DFT results

Pt5PdSi3 (100) surface in C2, #5, 18.4 Å film
functional: PET-OMat-S (machine-learned potential)
surface energy: 1.28 J/m²

ordered Ta0.75Nb0.25N in C2, #5
functional: PET-OMAD-S (machine-learned potential)
volume: 10.7 Å³ per atom

ordered Zr0.5Ti0.5SSe in Pm, #6
functional: PBE+D3(BJ)
volume: 21.1 Å³ per atom

MoReS4 in Cm, #8, freestanding sheet, 2 layers
functional: DFT-LDA
work function: 4.68 eV

RhPt (110) surface in P4/mmm, #123, 7.7 Å film
functional: MACE-MPA-0 (machine-learned potential)
surface energy: 2.06 J/m²

Co2PtSi6 (10-10) surface in P-3m1, #164, 13.2 Å film
functional: r²SCAN
remark: doubtful
density of states within about 0.2 eV of the Fermi level: 0.365 states/eV per atom

MgCd2SeTe2 (11-20) surface in P3m1, #156, 9.1 Å film
functional: HSE06@PBE
calculated band gap: 2.36 eV

InGaAlAs3 in Imm2, (010) surface, 6.2 Å film
functional: GGA-PBEsol
electron affinity: 4.86 eV

ordered GaSe0.5S0.5 in P3m1, #156, bromine incorporated on the selenium sublattice (site 2 of 2), 1 in 8
functional: DFT-LDA
remark: doubtful: the moment doesn't fit the electron count, so bands are partly filled on this k-mesh
net spin moment of the cell: 0.556 μB
largest spin moment on one atom: 0.036 μB

PdNiGeSi, (010) slab, about 12 Å thick (on the ordered crystal's own axes)
functional: GGA-PBE
work function: 4.69 eV

B1 CaSe
functional: GGA-PBEsol
hole mass (harmonic mean over directions): 0.372 m_e
shear modulus (Hill average): 34.69 GPa
Young's modulus (Hill average): 85.16 GPa
elastic constant C11: 118.6 GPa
elastic constant C12: 18.83 GPa
elastic constant C44: 27.10 GPa

SnSi7 in P-43m, neutral Sn-on-Si antisite (next to 4 Si), 32-atom cell, Si-rich
functional: r²SCAN
formation energy: -0.27 eV

TiVSi4 (001) surface in P2/c, #13, 8.1 Å film
functional: GGA-PBEsol
work function: 4.21 eV

Ni2B in I4/mcm, (101) surface, 6.5 Å film
functional: GGA-PBE
mean distance to the nearest neighbour: 2.021 Å
distance between the film's outermost nuclei: 5.246 Å
shortest distance between two atoms: 1.954 Å

B20 CoSi in P213
functional: HSEsol
calculated gap between filled and empty levels: 0.000 eV

TiNbO4 in I-4m2, #119
functional: GGA-PBEsol
volume: 12.1 Å³ per atom

AlAs, (110) film, about 8 Å thick
functional: LAK
ionization energy: 5.63 eV

LiCoAs in P4/nmm, #129, gallium incorporated on the lithium sublattice, 12.5% Ga
functional: GGA-PBEsol
density of states within about 0.4 eV of the Fermi level: 0.666 states/eV per atom
spin polarisation near the Fermi level: 7.50 %
net spin moment of the cell: 1.497 μB
largest spin moment on one atom: 0.196 μB

HfPdSi in Pnma, (010) surface, 5.8 Å film
functional: GGA-PBEsol
mean distance to the nearest neighbour: 2.527 Å
distance between the film's outermost nuclei: 4.044 Å
shortest distance between two atoms: 2.363 Å

ordered Na0.5Li0.5CuO2 in P-1, #2
functional: PBE0
remark: doubtful: it includes the strain energy of another functional's geometry
energy of mixing from NaCuO2 and LiCuO2 in the C2/m structure: 23.48 meV/atom

PbO in P4/nmm, #129, freestanding sheet, 1 layer
functional: HSE06@PBE
calculated smallest direct gap: 3.551 eV
experiment: bulk PbO (P4/nmm): smallest direct gap = 2.84 eV (300 K, optical absorption)

Fe2PtPd in Pmmm, #47
functional: PET-OMat-S (machine-learned potential)
volume: 13.1 Å³ per atom

TiCrP (10-10) surface in P-62m, #189, 22.0 Å film
functional: DFT-LDA
remark: doubtful: it includes the strain energy of another functional's geometry
surface energy: 3.05 J/m²

LaErO3 in P3m1
functional: r²SCAN
remark: doubtful: it includes the strain energy of another functional's geometry
formation energy: -3.55 eV per atom